Crystal, Space group, Case, Method, Remark, Result, experimental value
Cr3P2O8, "P21/c, monoclinic", -, PBE+U, -, largest local spin magnetic moment μ_spin 3.770 Bohr magnetons, -
HfZr2TiS8, "Pmm2, orthorhombic", -, AM05, -, largest local spin magnetic moment μ_spin 0.117 Bohr magnetons, -
jacobsite (MnFe2O4), -, -, PBE+U, -, largest local spin magnetic moment μ_spin 4.323 Bohr magnetons, "ordered moment 4.6 μB (spinel, for Mn, 4.2 K, tetrahedral A-site average, about 81% Mn, rest Fe, neutron diffraction)"
La12Ni6Pb, "Im-3, cubic", -, GGA-PBE, -, largest local spin magnetic moment μ_spin 0.000 Bohr magnetons, -
NaLiCrO3, "P1, triclinic", -, r²SCAN, -, largest local spin magnetic moment μ_spin 2.100 Bohr magnetons, -
CdVO3, "Cmcm, orthorhombic", -, PBE0, -, largest local spin magnetic moment μ_spin 1.020 Bohr magnetons, -
B1 CrN, -, -, HSE, not the ground state, largest local spin magnetic moment μ_spin 2.516 Bohr magnetons, "ordered moment 2.4 μB (for Cr, in the orthorhombic phase below the Néel point, by neutron diffraction)"
Sr3VO5, "I4/mcm, tetragonal", -, PBE+U, -, largest local spin magnetic moment μ_spin 0.950 Bohr magnetons, -
V7ZnO12, "P-1, triclinic", -, PBE+U, -, largest local spin magnetic moment μ_spin 1.890 Bohr magnetons, -
NaKNiF4, "I4mm, tetragonal", +2.4% biaxial strain in the (001) plane, HSE03, -, largest local spin magnetic moment μ_spin 1.800 Bohr magnetons, -
Ba4AlFeNb2O12, "Amm2, orthorhombic", +1.5% uniaxial strain along [010], PBEsol+U, -, largest local spin magnetic moment μ_spin 4.220 Bohr magnetons, -
Sr4Mn6O18I, "I23, cubic", -, r²SCAN, -, largest local spin magnetic moment μ_spin 2.830 Bohr magnetons, -
BaFe2HfO6, R3, "-3.6% biaxial strain in the (0001) plane, other dimensions held", GGA-PBEsol, -, largest local spin magnetic moment μ_spin 3.538 Bohr magnetons; energy relative to the unstrained structure 40.35 meV atom⁻¹; direction-averaged in-plane stress σip (positive for tension) -15.83 GPa, -
GdTaO4, "P2/c, monoclinic", +3% biaxial strain in the (001) plane, GGA-PBEsol, -, largest local spin magnetic moment μ_spin 6.786 Bohr magnetons; energy relative to the unstrained structure 16.30 meV atom⁻¹; direction-averaged in-plane stress σip (positive for tension) 6.860 GPa, -
MgMnSeTe, Pm, -, LDA, -, largest local spin magnetic moment μ_spin 4.000 Bohr magnetons, -
Fe3GaO6, R3, +1% biaxial strain in the (0001) plane, GGA-PBE, -, largest local spin magnetic moment μ_spin 3.799 Bohr magnetons; energy relative to the unstrained structure 1.977 meV atom⁻¹; direction-averaged in-plane stress σip (positive for tension) 3.355 GPa, -
Cu2CoSnS4, "Fmm2, orthorhombic", +1% biaxial strain in the (001) plane, GGA-PBEsol, -, largest local spin magnetic moment μ_spin 1.860 Bohr magnetons; energy relative to the unstrained structure 0.949 meV atom⁻¹; direction-averaged in-plane stress σip (positive for tension) 0.870 GPa, -
Na2MnTlF7, "Ima2, orthorhombic", -, r²SCAN, -, largest local spin magnetic moment μ_spin 4.520 Bohr magnetons, -
BaLaV2O6, P4/mmm, -, PBE+U, -, largest local spin magnetic moment μ_spin 1.440 Bohr magnetons, -
GdScO3, "Pmm2, orthorhombic", -, GGA-PBE, -, largest local spin magnetic moment μ_spin 6.757 Bohr magnetons, -
GdPtGe, "Pnma, orthorhombic", -, PBE+U, -, largest local spin magnetic moment μ_spin 6.910 Bohr magnetons, -
MnGa4, "Im-3m, cubic", -1.2% biaxial strain in the (001) plane, GGA-PBE, -, largest local spin magnetic moment μ_spin 1.331 Bohr magnetons, "unstrained MnGa4 (cubic PtHg4 type, Im-3m): ordered moment 0.8 μB (for Mn, 1.5 K, neutron powder diffraction)"
Co2In2O5, "P63/mmc, hexagonal", -, PBE+U, -, largest local spin magnetic moment μ_spin 2.720 Bohr magnetons, -
La4Ti2VO12, "P-1, triclinic", -, r²SCAN, -, largest local spin magnetic moment μ_spin 0.950 Bohr magnetons, -
BaEuCuSi3, "Fddd, orthorhombic", -, PBE+U, -, largest local spin magnetic moment μ_spin 6.730 Bohr magnetons, -
MnNiP2S6, "C2, monoclinic", +2.4% biaxial strain in the (001) plane, vdW-DF-C09, -, largest local spin magnetic moment μ_spin 4.284 Bohr magnetons, -
Na2CoGeO4, "Pmn21, orthorhombic", +2% biaxial strain in the (100) plane, PBE+U, -, largest local spin magnetic moment μ_spin 2.674 Bohr magnetons, "unstrained Na2CoGeO4 (phase not stated): ordered moment 3 μB (for Co, 1.2 K)"
NiPSe3, R3, -, TASK, -, largest local spin magnetic moment μ_spin 1.389 Bohr magnetons, -
NaMnVF6, P42nm, +0.5% biaxial strain in the (001) plane, r²SCAN, -, largest local spin magnetic moment μ_spin 4.604 Bohr magnetons; energy relative to the unstrained structure 0.116 meV atom⁻¹; direction-averaged in-plane stress σip (positive for tension) 0.613 GPa, -
MgCo2V2O8, "C2/m, monoclinic", -, PBE+U, -, largest local spin magnetic moment μ_spin 2.710 Bohr magnetons, -
WVSeTe3, "P3m1, trigonal", -, LDA, -, largest local spin magnetic moment μ_spin 0.600 Bohr magnetons, -
InCrO3, Pna21, -, HSE03, -, largest local spin magnetic moment μ_spin 2.916 Bohr magnetons, "InCrO3 (Pnma): ordered moment 2.5 μB (for Cr, at 1.5 K, by neutron diffraction, on a polycrystal)"